{"compound": "trigonal selenium", "method": "r2SCAN+D3(BJ)", "lattice constant a [Å]": 4.317, "lattice constant c [Å]": 5.021, "density [g/cm³]": 4.854, "mean distance to the nearest neighbour [Å]": 2.384, "shortest distance from Se to another atom [Å]": 2.384, "measured": "a = 4.368, c = 4.958 Å (trigonal chain structure, x-ray diffraction), density = 4.8 g/cm³ (grey, 298 K)"}
{"compound": "Ni₅Ba₆O₁₅", "space_group": "R32, rhombohedral", "method": "r2SCAN", "lattice constant a [Å]": 9.929, "lattice constant c [Å]": 12.74, "density [g/cm³]": 6.218, "mean distance to the nearest neighbour [Å]": 2.037, "shortest distance from Ni to its first shell of neighbours [Å]": 1.836, "longest distance from Ni to its first shell of neighbours [Å]": 2.150, "measured": "a = 9.889, c = 12.867 Å (single crystal, single-crystal X-ray diffraction)"}
{"compound": "Ti₂FeSi₂", "space_group": "C2/m, monoclinic", "method": "r2SCAN", "lattice constant a [Å]": 9.321, "lattice constant b [Å]": 3.769, "lattice constant c [Å]": 8.920, "density [g/cm³]": 4.982, "mean distance to the nearest neighbour [Å]": 2.362, "β of the conventional cell [°]": 117.9}
{"compound": "fergusonite lutetium niobate", "space_group": "C2/c, monoclinic", "method": "HSE06", "lattice constant a [Å]": 6.982, "lattice constant b [Å]": 10.86, "lattice constant c [Å]": 5.039, "density [g/cm³]": 7.729, "mean distance to the nearest neighbour [Å]": 1.937, "β of the conventional cell [°]": 131.7, "measured": "a = 6.981, b = 10.827, c = 5.041 Å (single crystal, single-crystal X-ray diffraction, on the paper's own axes)"}
{"compound": "C18H10Cl2N2O4", "space_group": "P21/c", "method": "r2SCAN+D3(BJ)", "lattice constant a [Å]": 12.05, "lattice constant c [Å]": 17.45, "density [g/cm³]": 1.798, "mean distance to the nearest neighbour [Å]": 1.201, "β of the conventional cell [°]": 114.1, "shortest distance from N to its first shell of neighbours [Å]": 1.085}
{"compound": "Al₃Cu₂", "space_group": "I4/mmm, tetragonal", "method": "r2SCAN", "lattice constant a [Å]": 2.747, "lattice constant c [Å]": 18.20, "density [g/cm³]": 5.030, "mean distance to the nearest neighbour [Å]": 2.605}
{"compound": "Ni₆BBi₂", "space_group": "Fm-3m, cubic", "method": "r2SCAN", "lattice constant a [Å]": 7.770, "density [g/cm³]": 11.06, "mean distance to the nearest neighbour [Å]": 2.145, "shortest distance from B to its first shell of neighbours [Å]": 1.972, "longest distance from B to its first shell of neighbours [Å]": 1.972}
{"compound": "SnZrPb₂O₆", "space_group": "Pm, monoclinic", "method": "PBEsol", "lattice constant a [Å]": 4.158, "lattice constant b [Å]": 4.114, "lattice constant c [Å]": 8.273, "density [g/cm³]": 8.455, "mean distance to the nearest neighbour [Å]": 2.101, "β of the conventional cell [°]": 91.01}
{"compound": "GaP₅", "space_group": "Cc, monoclinic", "system": "at a pressure of 6 GPa", "method": "rev-vdW-DF2", "lattice constant a [Å]": 8.322, "lattice constant b [Å]": 10.12, "lattice constant c [Å]": 4.978, "density [g/cm³]": 3.829, "mean distance to the nearest neighbour [Å]": 2.236, "mean distance from the P site to its first shell of neighbours [Å]": 2.469}
{"compound": "V₅MgO₁₂", "space_group": "C2, monoclinic", "method": "r2SCAN", "lattice constant a [Å]": 9.953, "lattice constant b [Å]": 8.943, "lattice constant c [Å]": 5.746, "density [g/cm³]": 3.264, "mean distance to the nearest neighbour [Å]": 1.729, "β of the conventional cell [°]": 110.5}
{"compound": "Sn₄Cu₂NbZr", "space_group": "Cm, monoclinic", "method": "r2SCAN", "lattice constant a [Å]": 17.36, "lattice constant b [Å]": 5.787, "lattice constant c [Å]": 9.241, "density [g/cm³]": 8.435, "mean distance to the nearest neighbour [Å]": 2.765, "β of the conventional cell [°]": 90.12}
{"compound": "Al₃CuAs₂Se₂", "space_group": "P-4m2, tetragonal", "method": "r2SCAN", "lattice constant a [Å]": 3.973, "lattice constant c [Å]": 11.26, "density [g/cm³]": 4.223, "mean distance to the nearest neighbour [Å]": 2.431}
{"compound": "Cu₃AgCo", "space_group": "R3m, rhombohedral", "system": "(0001)-plane biaxial strain: -2%", "method": "r2SCAN", "lattice constant a [Å]": 2.563, "lattice constant c [Å]": 32.62, "density [g/cm³]": 9.591, "mean distance to the nearest neighbour [Å]": 2.537, "shortest distance from Co to its first shell of neighbours [Å]": 2.534, "longest distance from Co to its first shell of neighbours [Å]": 2.563}
{"compound": "Ge₃Si₅C₈", "space_group": "P3m1, trigonal", "method": "rev-vdW-DF2", "lattice constant a [Å]": 2.911, "lattice constant c [Å]": 25.74, "density [g/cm³]": 3.995, "mean distance to the nearest neighbour [Å]": 1.847}
{"compound": "Cr₂OSBr₂", "space_group": "Pmmn, orthorhombic", "system": "at a pressure of 1 GPa", "method": "r2SCAN+rVV10", "lattice constant a [Å]": 3.369, "lattice constant b [Å]": 4.435, "lattice constant c [Å]": 15.70, "density [g/cm³]": 4.415, "mean distance to the nearest neighbour [Å]": 2.276, "shortest distance from Cr to its first shell of neighbours [Å]": 2.092}
{"compound": "NaLi2AcP2", "space_group": "P-3m1", "method": "PBEsol", "lattice constant a [Å]": 4.368, "lattice constant c [Å]": 7.176, "density [g/cm³]": 4.564, "mean distance to the nearest neighbour [Å]": 2.718}
{"compound": "Ag₂Co₅Ir", "space_group": "Amm2, orthorhombic", "system": "uniaxial [001] strain of +1%", "method": "PBEsol", "lattice constant a [Å]": 4.195, "lattice constant b [Å]": 5.389, "lattice constant c [Å]": 8.968, "density [g/cm³]": 11.51, "mean distance to the nearest neighbour [Å]": 2.474, "shortest distance from Co to its first shell of neighbours [Å]": 2.389}
{"compound": "RuYPO", "space_group": "P4/nmm, tetragonal", "system": "(001)-plane biaxial strain: +0.5%", "method": "r2SCAN", "lattice constant a [Å]": 3.984, "lattice constant c [Å]": 7.889, "density [g/cm³]": 6.283, "mean distance to the nearest neighbour [Å]": 2.282, "shortest distance from Ru to its first shell of neighbours [Å]": 2.311, "longest distance from Ru to its first shell of neighbours [Å]": 2.311}
{"compound": "Ga₂In₂BAs₅", "space_group": "R3m, rhombohedral", "system": "(0001)-plane biaxial strain: -1.5%", "method": "r2SCAN", "lattice constant a [Å]": 3.961, "lattice constant c [Å]": 50.17, "density [g/cm³]": 5.512, "mean distance to the nearest neighbour [Å]": 2.373, "shortest distance from As to its first shell of neighbours [Å]": 2.054, "longest distance from As to its first shell of neighbours [Å]": 2.631}
{"compound": "Pb₃Mg₂S₃Se₂", "space_group": "Imm2, orthorhombic", "system": "at a pressure of 8 GPa", "method": "HSE06", "lattice constant a [Å]": 3.880, "lattice constant b [Å]": 5.629, "lattice constant c [Å]": 19.89, "density [g/cm³]": 7.067, "mean distance to the nearest neighbour [Å]": 2.678, "shortest distance from Se to its first shell of neighbours [Å]": 2.749}
{"compound": "orthorhombic ZnGeN2", "space_group": "Pna21", "method": "r2SCAN", "lattice constant a [Å]": 5.453, "lattice constant b [Å]": 6.434, "lattice constant c [Å]": 5.193, "density [g/cm³]": 6.052, "mean distance to the nearest neighbour [Å]": 1.900, "measured": "a = 5.467, b = 6.446, c = 5.191 Å (powder XRD, on the paper's own axes)"}
{"compound": "CuAuK₂Te₂", "space_group": "C2/m, monoclinic", "method": "PBEsol", "lattice constant a [Å]": 15.56, "lattice constant b [Å]": 5.105, "lattice constant c [Å]": 5.261, "density [g/cm³]": 4.721, "mean distance to the nearest neighbour [Å]": 2.833, "β of the conventional cell [°]": 91.06}
{"compound": "C₄H₉NO₂Se", "space_group": "P-1, triclinic", "method": "r2SCAN+D3(BJ)", "lattice constant a [Å]": 5.188, "lattice constant b [Å]": 5.461, "lattice constant c [Å]": 11.46, "density [g/cm³]": 2.010, "mean distance to the nearest neighbour [Å]": 1.152, "shortest distance from C to its first shell of neighbours [Å]": 1.087}
{"compound": "CrZr₂Hf₃N₆", "space_group": "P2/m, monoclinic", "system": "uniaxial [100] strain of +2%", "method": "PBEsol", "lattice constant a [Å]": 5.543, "lattice constant b [Å]": 3.147, "lattice constant c [Å]": 7.657, "density [g/cm³]": 10.62, "mean distance to the nearest neighbour [Å]": 2.194, "shortest distance from N to its first shell of neighbours [Å]": 2.141}
{"compound": "iron digermanide", "space_group": "C2/m, monoclinic", "method": "PBEsol", "lattice constant a [Å]": 8.666, "lattice constant b [Å]": 3.060, "lattice constant c [Å]": 7.174, "density [g/cm³]": 8.034, "mean distance to the nearest neighbour [Å]": 2.399, "β of the conventional cell [°]": 119.1, "measured": "FeGe2 (tetragonal, I4/mcm): density = 7.7 g/cm³"}
{"compound": "C₄H₅NO₃", "space_group": "P2₁2₁2₁, orthorhombic", "system": "at a pressure of 3 GPa", "method": "HSE06+D3", "lattice constant a [Å]": 5.155, "lattice constant b [Å]": 6.798, "lattice constant c [Å]": 11.86, "density [g/cm³]": 1.839, "mean distance to the nearest neighbour [Å]": 1.135, "shortest distance from H to its first shell of neighbours [Å]": 1.008, "measured": "C4H5NO3 (P212121): a = 5.427, b = 7.242, c = 12.445 Å (133 K, diffraction, on the paper's own axes)"}
{"compound": "C₃₄H₂₀F₄O₂", "space_group": "P-1, triclinic", "system": "at a pressure of 6 GPa", "method": "r2SCAN+D3(BJ)", "lattice constant a [Å]": 5.742, "lattice constant b [Å]": 8.655, "lattice constant c [Å]": 10.96, "density [g/cm³]": 1.872, "mean distance to the nearest neighbour [Å]": 1.171, "shortest distance from C to its first shell of neighbours [Å]": 1.073, "measured": "C34H20F4O2 (P-1): a = 6.081, b = 9.267 Å (single crystal, 93.1 K, single-crystal X-ray diffraction, on the paper's own axes)"}
{"compound": "HgFe₅", "space_group": "Cmmm, orthorhombic", "method": "PBEsol", "lattice constant a [Å]": 4.107, "lattice constant b [Å]": 12.03, "lattice constant c [Å]": 3.064, "density [g/cm³]": 10.53, "mean distance to the nearest neighbour [Å]": 2.452}
{"compound": "FePd2Pt5", "space_group": "I4/mmm", "system": "at 1.5 GPa", "method": "PBEsol", "lattice constant a [Å]": 3.871, "lattice constant c [Å]": 15.43, "density [g/cm³]": 17.88, "mean distance to the nearest neighbour [Å]": 2.701, "mean distance from the Pt site to its 12 nearest neighbours [Å]": 2.728}
{"compound": "BiBaLi", "space_group": "P6₃/mmc, hexagonal", "method": "PBEsol", "lattice constant a [Å]": 4.972, "lattice constant c [Å]": 8.997, "density [g/cm³]": 6.091, "mean distance to the nearest neighbour [Å]": 3.129, "measured": "a = 4.992 Å (single crystal, 200 K, single-crystal X-ray diffraction)"}
{"compound": "Ti3SiO", "space_group": "Cmcm", "method": "r2SCAN", "lattice constant a [Å]": 3.145, "lattice constant b [Å]": 10.37, "lattice constant c [Å]": 7.949, "density [g/cm³]": 4.811, "mean distance to the nearest neighbour [Å]": 2.194}
{"compound": "PtNiZr₂", "space_group": "Pmc2₁, orthorhombic", "method": "r2SCAN", "lattice constant a [Å]": 4.233, "lattice constant b [Å]": 5.331, "lattice constant c [Å]": 6.366, "density [g/cm³]": 10.09, "mean distance to the nearest neighbour [Å]": 2.694}